1. K$_{2}$Te$_{3}$ (Cmc2$_{1}$): HSE computed band gap 1.06 eV
2. LaZn3As3 (Pnma): HSE computed band gap 0.42 eV
3. antiperovskite Sr$_{3}$BiN: HSE computed band gap 0.94 eV [expt.: optical gap 0.89 eV (at an unstated temperature, by diffuse reflectance, on a powder)]
4. Rb$_{2}$PbCl$_{6}$ (Fm$\bar{3}$m): HSE computed band gap 2.39 eV
5. LiCuIn$_{2}$Te$_{4}$ (I$\bar{4}$): r²SCAN computed band gap 1.01 eV
6. orthorhombic La$_{2}$TiO$_{5}$: DD-r²SCANH with spin-orbit coupling computed band gap 6.07 eV
7. Cd$_{4}$TeSe$_{3}$ (I$\bar{4}$2m): HSE computed band gap 1.47 eV
8. La2Ni4ZnGe3 (P-4m2): r²SCAN computed band gap 0.00 eV
9. zincblende BeTe: QSGW computed band gap 3.54 eV [expt.: band gap 2.7 eV (zincblende)]
10. ZnAlON (Pmc2$_{1}$): HSE computed band gap 3.43 eV
11. beta-SeO$_{2}$: DD-r²SCANH with spin-orbit coupling computed band gap 6.22 eV
12. ZnWN2 (P63/mmc): G0W0 with spin-orbit coupling computed band gap 0.82 eV
13. HgGeS (P2$_{1}$/m): HSE computed band gap 0.51 eV
14. Ba$_{3}$Sr$_{3}$Bi$_{2}$N$_{2}$ (P6$_{3}$/mmc): HSE computed band gap 1.31 eV
15. Ba$_{2}$Sc$_{2}$O$_{5}$ (Ima2): HSE computed band gap 4.32 eV
16. cristobalite-type BAsO$_{4}$: HSE computed band gap 6.86 eV
17. NbS$_{2}$Cl$_{2}$ (C2/m): HSE computed band gap 2.40 eV [expt.: band gap 1.89 eV (single crystal, 298 K, indirect, optical absorption)]
18. Y$_{6}$CoBi$_{2}$ (Imm2): r²SCAN+rVV10 computed band gap 0.00 eV
19. MgCdZn2Te4 (I-4): DD-r²SCANH with spin-orbit coupling computed band gap 2.42 eV
20. SiP2O7 (P63/m): r²SCAN computed band gap 6.98 eV
21. Al5As3Se3 (Pmm2): r²SCANh computed band gap 2.18 eV
22. pseudobrookite Ga$_{2}$TiO$_{5}$: HSEsol computed band gap 4.69 eV
23. Zn$_{2}$GeSiN$_{4}$ (Pmn2$_{1}$): DD-RSH-CAM with spin-orbit coupling computed band gap 4.06 eV
24. Cd$_{3}$BeS$_{4}$ (I$\bar{4}$2m): r²SCAN+rVV10 computed band gap 2.13 eV
25. carlfriesite (CaTe$_{3}$O$_{8}$): HSE computed band gap 3.90 eV
26. SrCaCd$_{2}$O$_{4}$ (R$\bar{3}$m): HSE computed band gap 3.27 eV
27. RbBe2(BO3)F2 (R32): r²SCAN+rVV10 computed band gap 6.81 eV [expt.: optical gap 8.18 eV (UV absorption edge)]
28. La$_{2}$Sn$_{2}$O$_{7}$ (P2$_{1}$/c): HSE computed band gap 3.60 eV [expt.: La2Sn2O7 (cubic, Fd-3m): optical gap 3.93 eV (hydrothermal powder, 13 nm crystallites, from absorption edge, UV-vis diffuse reflectance)]
29. Lu2SeS2 (Immm): HSE06+D3 computed band gap 2.50 eV
30. ZnMnSi2O6 (C2/c): HSE computed band gap 3.94 eV
31. Y$_{2}$ScN$_{3}$ (C2/m): B3LYP computed band gap 1.51 eV
32. BiSbS$_{3}$ (Pnma): HSE06+D3 computed band gap 1.61 eV